| Crystal | Symmetry | Functional | Result | experiment |
|---|---|---|---|---|
| WC-type molybdenum mononitride | - | HSE | volume 9.8 Å³ per atom | MoN (P63mc): volume = 10.01 Å³/atom (diffraction) |
| CoIrSc₂ | Fm3̄m, No. 225 | r²SCAN | volume 16.2 Å³ per atom | - |
| Co₂IrMo | Amm2, No. 38 | MACE-MPA-0 (machine-learned potential) | shear modulus (Hill average) 135.7 GPa; Young's modulus (Hill average) 347.4 GPa; highest zone-centre vibration of the computed cell 218.5 cm⁻¹; Poisson's ratio (Hill average) 0.280; longitudinal speed of sound in a polycrystal 5.802 km/s; transverse speed of sound in a polycrystal 3.205 km/s | - |
| SnV | P6/mmm, No. 191 | LAK | density of states within about 0.4 eV of the Fermi level 0.664 states/eV per atom | - |